{"formula": "triclinic Li₄RuH₄F", "sg": "P-1, no. 2", "xc": "r²SCAN+rVV10", "formation enthalpy [eV per atom]": -0.77}
{"formula": "LiBa24Sb6I29", "sg": "Cm", "case": "(001) surface", "xc": "r2SCAN meta-GGA", "surface energy γ [J m⁻²]": 0.12}
{"formula": "epsilon-Fe₃Ge(0001) surface", "xc": "r2SCAN meta-GGA", "WF [eV]": 4.70}
{"formula": "YAg2Sn5Te8", "sg": "I4/mmm", "xc": "r2SCAN meta-GGA", "net magnetization [μB/atom]": 0.00}
{"formula": "monoclinic CdCl₂·H₂O", "sg": "C2/m, no. 12", "xc": "r²SCAN+rVV10", "ρ_calc [g/cm³]": 3.34, "E_hull (compound itself excluded from the hull) [meV atom⁻¹]": 51, "cohesive energy (E_coh) [eV per atom]": 3.11}
{"formula": "orthorhombic tantalum vanadium silicide TaVSi", "sg": "Pnma, no. 62", "xc": "r2SCAN meta-GGA", "formation enthalpy [eV per atom]": -0.68}
{"formula": "rhombohedral B₇AsP₆", "sg": "R3m, no. 160", "xc": "r2SCAN meta-GGA", "modulus of elasticity in shear [GPa]": 168, "elastic modulus [GPa]": 376}
{"formula": "trigonal intermetallic Pt₆Cu₂Be", "sg": "P-31m, no. 162", "xc": "r2SCAN meta-GGA", "ρ_calc [g/cm³]": 17.33, "E_hull (compound itself excluded from the hull) [meV atom⁻¹]": 86, "cohesive energy (E_coh) [eV per atom]": 5.29, "density of states at the Fermi level [per eV per atom]": 0.67}
{"formula": "MnW6O12", "sg": "R-3", "case": "(4-1-32) surface", "xc": "r2SCAN meta-GGA", "WF [eV]": 4.87}
{"formula": "TlCu4Mg8Al3Se16", "sg": "P-4m2", "xc": "r²SCANh", "net magnetization [μB/atom]": 0.00}
{"formula": "cubic TaN", "xc": "r²SCAN+rVV10", "atomic volume [Å^3/atom]": 10.6, "expt.": "TaN (P6/mmm): volume = 11.28 Å³/atom (diffraction)"}
{"formula": "CdSe2", "sg": "P-421m", "case": "interstitial H", "xc": "r²SCAN+rVV10, against HSE06's band edges", "distance of the deepest charge transition level from the closer band edge [eV]": 0.77, "depth of the donor charge transition level from the CBM [eV]": 0.77, "acceptor transition level relative to the valence band maximum [eV]": 0.98, "E_f(H_i⁺, EF = E_VBM) [eV]": 0.51}
{"formula": "pyrochlore Pt₂In₂O₇", "xc": "HSE06 hybrid DFT", "calculated minimum vertical gap between the valence and conduction bands [eV]": 3.83}
{"formula": "NaBiTeS", "sg": "P4/nmm", "xc": "r²SCAN+rVV10", "formation enthalpy [eV per atom]": -0.70}
{"formula": "hexagonal potassium aluminum oxide KAl₁₁O₁₇(0001) surface", "sg": "P6₃/mmc, no. 194", "xc": "r2SCAN meta-GGA", "surface energy γ [J m⁻²]": 1.48}
{"formula": "tetragonal lithium rhodium hydride Li₄RhH₄(110) surface", "sg": "I4/m, no. 87", "xc": "r2SCAN meta-GGA", "WF [eV]": 1.49}
{"formula": "triclinic Cu₁₁Hg₆CdSn₅BTe₂₄", "sg": "P1, no. 1", "xc": "HSEsol", "atomic volume [Å^3/atom]": 28.9}
{"formula": "tetragonal BaPbTeIF", "sg": "P4/nmm, no. 129", "xc": "HSE06 with spin-orbit coupling", "calculated energy band gap [eV]": 0.97}
{"formula": "monoclinic Dy₂O₃", "sg": "C2/m, no. 12", "xc": "r2SCAN meta-GGA", "bulk modulus K [GPa]": 161, "expt.": "Dy2O3 (Ia-3): bulk modulus = 150 GPa (293 K)"}
{"formula": "monoclinic cesium molybdenum oxide Cs₂Mo₃O₁₀", "sg": "C2/c, no. 15", "xc": "an optimally tuned hybrid with spin-orbit coupling", "calculated energy band gap [eV]": 5.95}
{"formula": "rhombohedral scandium titanium carbide Sc₆Ti₂₁C₂₆", "sg": "R-3m, no. 166", "xc": "r2SCAN meta-GGA", "ρ_calc [g/cm³]": 4.57, "cohesive energy (E_coh) [eV per atom]": 6.89, "density of states at the Fermi level [per eV per atom]": 0.219}
{"formula": "tetragonal CsNa₂Ba₂H₅I₂", "sg": "I4/mmm, no. 139", "xc": "r²SCAN+U ΔSCF, scaled to measurement", "estimated position of the lowest-energy 4f–5d absorption of trivalent cerium [eV]": 2.91}
{"formula": "orthorhombic calcium zirconium oxide Ca₆ZrO₈", "sg": "Fmmm, no. 69", "xc": "r2SCAN meta-GGA", "net magnetization [μB/atom]": 0.00}
{"formula": "NaZr3O2N2", "sg": "P63/mmc", "case": "(0001) surface", "xc": "r2SCAN meta-GGA", "WF [eV]": 2.97}